Computed values

LiCuTa2O6 (space group R3, no. 146), (01-12) surface plane by r²SCAN (remark: may be polar) -> surface energy 1.1 J/m2
SrLa4Pt4 (space group I4/m, no. 87), (100) surface plane by r²SCAN -> surface energy 0.7 J/m2
V2Al5Ge5 (space group Cmcm, no. 63) by GGA-PBEsol -> formation energy -0.2 eV/atom
La5V3O7S6 (space group Pmmn, no. 59) by r²SCAN -> density 5.45 g/cm³, energy above competing phases -17 meV/atom, cohesive energy 6.19 eV/atom, states at Fermi level 0.31 per eV per atom
Co2Ir (space group Cm, no. 8), dilute Mn solute by r²SCAN -> heat of solution of Mn -0.49 eV, heat of solution of Mn at saturation 0.66 eV, change of volume by one atom of Mn 1.7 Å³
BaMg6Hg2 (space group P4/mmm) by r²SCAN -> volume 26 Å³/atom
tetragonal scheelite BiVO4, (112) surface plane by r2SCAN+rVV10 -> surface energy 0.7 J/m2
B2 ScAg (space group Pm-3m, no. 221), no spin by r²SCAN -> volume 20 Å³/atom [experiment: ScAg (Pm-3m): volume = 19.86 Å³/atom (diffraction)]